{"formula": "Ni3Sn-type Al₃La", "xc": "MS2", "V/N [A^3/atom]": 21.9}
{"formula": "cubic O₇P₂Si", "sg": "Pa-3", "xc": "r2SCAN+rVV10", "V/N [A^3/atom]": 11.1, "measured": "O7P2Si (P21/c): volume = 10.88 Å³/atom (diffraction)"}
{"formula": "orthorhombic Ca-Zn compound CaZn₂", "sg": "Imma", "xc": "revPBE+D3", "heat of formation [eV atom⁻¹]": -0.26, "measured": "formation enthalpy = -22.5 kcal/mol (298 K)"}
{"formula": "CrF2", "sg": "P21/c", "xc": "r2SCAN+rVV10", "a [Å]": 3.563, "b [Å]": 4.626, "unit-cell parameter c [Å]": 5.489, "unit cell parameter beta [°]": 122.02, "measured": "a = 3.513, b = 4.713, c = 5.565 Å (293 K, powder XRD, on the paper's own axes)"}
{"formula": "β-CrK₂O₄", "xc": "GGA-PBE", "high-frequency relative permittivity": 2.68}
{"formula": "monoclinic AsNaS₂", "sg": "P2₁/c", "xc": "vdW-DF2", "calculated bandgap [eV]": 1.23, "measured": "band gap = 2.23 eV"}
{"formula": "layered perovskite Sr2RuO4", "sg": "I4/mmm", "xc": "r2SCAN+D4", "a [Å]": 3.883, "unit-cell parameter c [Å]": 12.661, "measured": "a = 3.872, c = 12.735 Å (300 K, neutron powder diffraction)"}
{"formula": "HgF", "sg": "I4/mmm", "xc": "HSE06+D3", "calculated bandgap [eV]": 2.41}